InGaAl2N4 (I-42m, No. 121), neutral gallium vacancy, 32 atoms/cell / PBEsol+SOC / net spin moment of the cell: 2.999 μB / largest spin moment on one atom: 0.445 μB / largest orbital moment on one atom, in size: 0.000 μB
Ta4AuSiC2 (P-6m2, No. 187) / DFT-LDA / density of states within about 0.4 eV of the Fermi level: 0.429 states/eV per atom
AgCuGa4 (P4/mmm, No. 123), substitutional zinc on the silver site, 1-in-4 replacement / DFT (PBEsol) / substitution energy: 0.06 eV
Sn3AsTe2, (110) thin film, ~12 Å thick, indexed on the ordered crystal's axes / DFT (PBEsol) / lattice constant a: 6.061 Å / lattice constant b: 18.49 Å / mean distance to the nearest neighbour: 2.871 Å / height between the outermost atoms: 9.521 Å
Cu2HgSiS3Te (Cm, No. 8), substitutional gallium on the silicon site, 1-in-4 replacement / r2SCAN meta-GGA / substitution energy: -0.16 eV
Mn2Hg5 (P4/mbm) / HSE06 hybrid DFT / calculated band gap: 0.00 eV
Nb3Au2 (I4/mmm, No. 139), substitutional cobalt on the gold site, 1-in-10 replacement / r2SCAN meta-GGA / lattice constant a: 3.381 Å / lattice constant c: 15.27 Å / mean distance from the doped site to its 14 nearest neighbours: 2.981 Å / change in volume per atom: -1.313 %
LiSrBO3 (P21/c, No. 14) / HSE06 hybrid DFT / formation energy: -2.73 eV per atom
cubic BaSnO3 (Pm-3m, No. 221) / WC / volume: 14.3 Å³ per atom [experiment: volume = 13.87 Å³/atom (diffraction)]
Pt2NiCu2Al7 (Cm), neutral Cu vacancy (next to 5 Al and 3 Ni), 36-atom cell / r2SCAN meta-GGA / mean outward shift of the defect site's first shell of neighbours: -0.184 Å / largest shift of a host atom: 0.678 Å
NbTi5Si6 (Immm), Ge substituting for Si (site 1 of 3), 1 in 12 / HSE06 hybrid DFT / substitution energy: 0.19 eV
Pt2AgSn4 (R-3m, No. 166), substitutional antimony on the tin site (4-fold site), 1-in-16 replacement / DFT-LDA / density of states within about 0.4 eV of the Fermi level: 0.364 states/eV per atom
(10-10) CuAuO2 surface (P63/mmc, No. 194), film thickness 7.7 Å / optPBE-vdW / net magnetic moment: 0.00 μB per atom
Ti2Ni (Cmcm) / DFT (PBEsol) / density of states within about 0.4 eV of the Fermi level: 1.078 states/eV per atom
Ge6SSe4Te (P3m1, No. 156), neutral sulfur antisite on the selenium site (site 1 of 4), supercell size: 36 atoms, reference: pure elements / optB86b-vdW (remark: doubtful: it includes the strain energy of another functional's geometry) / formation energy: -0.20 eV
Zr4CoNi3Bi4 (P-43m, No. 215) / r2SCAN meta-GGA (remark: doubtful) / energy of mixing from ZrNiBi and ZrCoBi in the F-43m structure: -3.862 meV/atom
BaMgAsH (P4/nmm), neutral H interstitial, 32-atom cell / HSE06 hybrid DFT (remark: doubtful) / calculated widest gap near the Fermi level: 0.792 eV
(110) TaNbCo surface (Fmmm, No. 69), film thickness 8.5 Å / r2SCAN meta-GGA / work function: 4.17 eV
RbLiAg2Br4 (I222) / r²SCAN+D3(BJ) / calculated widest gap near the Fermi level: 1.990 eV / calculated gap between filled and empty levels: 1.990 eV
Nb3Rh (Pm-3n, No. 223), substitutional lithium on the niobium site, 1-in-24 replacement / DFT (PBEsol) / density of states within about 0.4 eV of the Fermi level: 0.862 states/eV per atom
ZrMoS4 (P-3m1, No. 164), substitutional nitrogen on the sulfur site (site 4 of 4), 1-in-32 replacement / BEEF-vdW / substitution energy: 2.18 eV
(110) Fe3CoNi surface (P4mm, No. 99), film thickness 6.9 Å / HSE06 hybrid DFT / work function: 4.33 eV
(11-20) Al4P2AsSb surface (P3m1, No. 156), film thickness 8.0 Å / HSE06 hybrid DFT / mean distance to the nearest neighbour: 2.393 Å / distance between the film's outermost nuclei: 7.244 Å / shortest distance between two atoms: 2.293 Å
Nb6WZn (I4/mmm, No. 139), neutral tungsten vacancy, 32 atoms/cell / DFT (PBEsol) / density of states within about 0.4 eV of the Fermi level: 1.015 states/eV per atom